Within r2SCAN+D3(BJ), TiZrS3Se (#8) is found to have a Ti-site bond length averaged over the 6 nearest neighbours of 2.484 Å.

NaSrAlH6 (#216) ([001]–[110] shear strain: +3%) was studied in DFT-HSE06, where its theoretical Eg (direct) equals 3.619 eV, its energy relative to the unstrained structure equals 0.817 meV/atom and its tangential stress equals 0.763 GPa.

AgSc2AsSe2 (#119) was studied in DFT-PBEsol, where its theoretical bandgap equals 0.9 eV.

HgTe (F-43m) was studied in SOGGA11, where its V/N equals 39 Å³/atom. Experimentally, it has a volume of 34.01 Å³/atom (diffraction).

MgAl2ZrO6 (P-3m1) was studied in TM, where its formation enthalpy equals -3.0 eV atom⁻¹.

RaCd2Sb2 (#164) (2 GPa) was studied in DFT-HSE06, where its theoretical bandgap equals 0.6 eV.

Within DFT-HSE06, Nb4Ta3Mo2 (P-3m1) is found to have a density of states within about 0.2 eV of the Fermi energy of 0.859 states/eV per atom.

CuNb2O6 (P-1) was studied in DFT-r2SCAN (remark: not the ground state; doubtful), where its hole effective mass mh* harmonically averaged over directions equals 1.264 m_e.